{"formula": "Sc2GeSe4", "sg": "R-3m, #166", "xc": "HSE", "complexity factor of the electrons in HSE06": 3, "electron mass in HSE06, in the lightest direction [mₑ]": 0.26, "electron mass in HSE06, in the heaviest direction [mₑ]": 20.43, "least vertical distance from the electrons' band to the next, near its edge, in HSE06 [eV]": 0.16, "assured complexity factor of the electrons in HSE06": 3, "assured density-of-states mass of the electrons in HSE06 [mₑ]": 0.73}
{"formula": "La3Ga3Cr2O12", "sg": "Ia-3d, #230", "xc": "r2SCAN+U", "bulk modulus [GPa]": 162}
{"formula": "Hf2Zr6Ta2O21", "sg": "Ima2, #46", "xc": "HSE", "calculated least direct gap [eV]": 4.34}
{"formula": "BiV2SbO8", "sg": "C2, #5", "xc": "r²SCAN", "volume [Å³ per atom]": 16.1}
{"formula": "Ag2CoIO6", "sg": "R3, #146", "case": "temperature: 300", "xc": "Boltzmann equation in PET-MAD, on a structure that the potential relaxed and DFT didn't", "share of the lattice thermal conductivity that is tunnelling between modes at 300 K by the Boltzmann equation in a learned potential [%]": 13.00, "share of the heat-carrying phonons' scattering that is by four-phonon collisions at 300 K by the Boltzmann equation in a learned potential [%]": 9.0, "free path beyond which half of the heat is carried at 300 K by the Boltzmann equation in a learned potential [nm]": 3.5, "lattice thermal conductivity along a at 300 K by the Boltzmann equation in a learned potential [W/(m K)]": 2.10, "lattice thermal conductivity along b at 300 K by the Boltzmann equation in a learned potential [W/(m K)]": 2.10, "lattice thermal conductivity along c at 300 K by the Boltzmann equation in a learned potential [W/(m K)]": 0.93}
{"formula": "Hg2CdZnS4", "sg": "I-42m, #121", "case": "temperature: 300", "xc": "r2SCAN+rVV10", "lattice thermal conductivity in its best direction at 300 K by the Boltzmann equation in r2SCAN [W/(m K)]": 1.25, "mean lattice thermal conductivity with one isotope of each element at 300 K by the Boltzmann equation in r2SCAN [W/(m K)]": 1.07, "share of the heat-carrying phonons' scattering that is by four-phonon collisions in r2SCAN with dispersion forces at 300 K [%]": 39, "free path beyond which half of the heat is carried at 300 K by the Boltzmann equation in r2SCAN [nm]": 6.8, "lattice thermal conductivity along a at 300 K by the Boltzmann equation in r2SCAN [W/(m K)]": 1.25, "lattice thermal conductivity along b at 300 K by the Boltzmann equation in r2SCAN [W/(m K)]": 1.25}
{"formula": "Mg2PbN", "sg": "R-3m, #166", "xc": "G0W0@r2SCAN", "lifetime of electrons at 2 eV by G0W0 [fs]": 7.1, "inelastic mean free path of electrons at 2 eV by G0W0 [nm]": 8.8, "inelastic mean free path of electrons at 5 eV by G0W0 [nm]": 1.9, "lifetime of holes at 2 eV by G0W0 [fs]": 6.4, "inelastic mean free path of holes at 2 eV by G0W0 [nm]": 2.9}
{"formula": "SrB2O4", "sg": "Aea2, #41", "experiment": "SrB2O4 (Pbcn): volume 12.26 Å³/atom (293 K, diffraction)", "xc": "r²SCAN", "volume [Å³ per atom]": 12.3}
{"formula": "LaSn6Ru3IrTe6", "sg": "R-3, #148", "xc": "r²SCAN", "density [g/cm³]": 8.38, "energy above competing phases [meV/atom]": 40, "cohesive energy [eV/atom]": 4.22}
{"formula": "Ni3Pd5", "sg": "P4/mmm", "xc": "r²SCAN", "volume [Å³ per atom]": 13.5}
{"formula": "OsBeGe", "sg": "P3112", "xc": "r²SCAN", "energy of formation [eV per atom]": -0.17}
{"formula": "Ac2O2Te", "sg": "I4/mmm", "xc": "r2SCAN+rVV10", "calculated least direct gap [eV]": 2.74}
{"formula": "Y8N7", "sg": "Fm-3m, #225", "xc": "r²SCAN", "resistivity at 300 K [μΩ cm]": 27.8}
{"formula": "Cs4Te3S3", "sg": "P1, #1", "case": "(1-21) face", "xc": "r2SCAN+rVV10", "remark": "perhaps lowered by a distortion", "surface energy [J/m²]": 0.30}
{"formula": "Mg4HfN4", "sg": "P-43m", "xc": "r²SCAN", "density-of-states mass of the electrons [mₑ]": 0.45, "density-of-states mass of the holes [mₑ]": 3.59, "electrons' least distance to the next band, among the states near their edge [eV]": 0.36, "electron mass in the lightest direction [mₑ]": 0.49, "electron mass in the heaviest direction [mₑ]": 0.49, "distance from the electrons' edge to the other spin's [eV]": 0.00}
{"formula": "MnFe2Co", "sg": "F-43m, #216", "case": "(100) face", "xc": "r²SCAN", "surface energy [J/m²]": 2.08}
{"formula": "PbBi2Te4", "sg": "C2/c, #15", "xc": "r2SCAN+rVV10", "volume [Å³ per atom]": 36.3}
{"formula": "CaCuZn2", "sg": "Cmcm", "xc": "r²SCAN", "energy of formation [eV per atom]": -0.24}
{"formula": "TiO(SeO3)", "sg": "P212121", "xc": "r²SCAN", "electronic permittivity by r2SCAN": 4.67}
{"formula": "LiLuTi2O6", "sg": "Pmc21, #26", "xc": "r²SCAN", "volume [Å³ per atom]": 10.6}
{"formula": "SiO2", "sg": "Cc, #9", "experiment": "SiO2 (P42/mnm): optical gap 8.75 eV (single crystal, 290 K, optical absorption threshold)", "xc": "HSE", "calculated least direct gap [eV]": 7.50}
{"formula": "PdO2", "sg": "Pbcn, #60", "case": "wavelength: 248", "xc": "HSE06 with independent particles, at long wavelengths", "long-wave refractive index by independent particles on HSE06's bands": 3.12, "long-wave birefringence by independent particles on HSE06's bands": 0.125}
{"formula": "Ca3Sc4O8", "sg": "R-3m", "xc": "r²SCAN", "width of the clear window above the lowest plasmon [eV]": 3.46, "width of the hyperbolic range of photon energy [eV]": 0.00, "chroma C*": 56, "lightness L*": 33, "redness a*": 49, "yellowness b*": 27}
{"formula": "MgHgS2", "sg": "P-4m2, #115", "xc": "HSE", "lattice thermal conductivity in its best direction at 300 K by the Boltzmann equation in HSE06 [W/(m K)]": 4.11}